Calculations on La2ScAlO6 in P4/mmm with DFT (LDA) yield a cell length a of 3.891 Å, a length of lattice vector c of 7.663 Å, a density of 6.382 g/cm^3 and a mean distance to the closest neighbouring atom of 2.053 Å. Calculations on Mo4SeTe7 in Pm (-1.5% biaxial strain in the (001) plane) with rev-vdW-DF2 yield a cell length a of 5.977 Å, a unit cell dimension b of 3.452 Å, a length of lattice vector c of 14.09 Å, a density of 7.743 g/cm^3, a mean distance to the closest neighbouring atom of 2.675 Å and a smallest first-neighbour distance of molybdenum of 2.546 Å. With DFT (r2SCAN), we obtain for Mg2GeSnO6 in Cc (+1.5% biaxial strain in the (100) plane) a cell length a of 10.85 Å, a unit cell dimension b of 9.242 Å, a length of lattice vector c of 5.633 Å, a density of 4.306 g/cm^3, a mean distance to the closest neighbouring atom of 1.872 Å and a smallest first-neighbour distance of germanium of 1.743 Å. Calculations on a nanosheet of SnSSe with DFT-PBEsol yield a cell length a of 3.720 Å, a mean distance to the closest neighbouring atom of 2.623 Å, a thickness between the outermost atoms of 3.061 Å, a smallest first-neighbour distance of sulfur of 2.593 Å and a maximum first-shell bond length around sulfur of 2.593 Å. With PBE+D3(BJ), we obtain for WMo2S6 in Cm a cell length a of 15.07 Å, a unit cell dimension b of 3.154 Å, a length of lattice vector c of 7.021 Å, a density of 6.080 g/cm^3, a mean distance to the closest neighbouring atom of 2.400 Å and an angle between the a and c axes of the conventional cell of 111.6 degrees. With r²SCAN+D3(BJ), we obtain for GaN5O14 in I-4, #82 a cell length a of 9.183 Å, a length of lattice vector c of 5.752 Å, a density of 2.490 g/cm^3, a mean distance to the closest neighbouring atom of 1.266 Å, a smallest first-neighbour distance of gallium of 1.882 Å and a maximum first-shell bond length around gallium of 1.882 Å. When GaN5O14 (I-4) is measured, a = 9.277, c = 6.115 Å (single crystal, 298 K, single-crystal X-ray diffraction). With DFT (r2SCAN), we obtain for NbAlSr2O6 in P4/mmm, #123 a cell length a of 3.932 Å, a length of lattice vector c of 7.792 Å, a density of 5.392 g/cm^3, a mean distance to the closest neighbouring atom of 2.084 Å, a smallest first-neighbour distance of oxygen of 1.941 Å and a maximum first-shell bond length around oxygen of 1.966 Å. With DFT-PBE, we obtain for CuPbOS in Pmmm, #47 a cell length a of 3.908 Å, a unit cell dimension b of 4.165 Å, a length of lattice vector c of 4.501 Å, a density of 7.225 g/cm^3 and a mean distance to the closest neighbouring atom of 2.318 Å.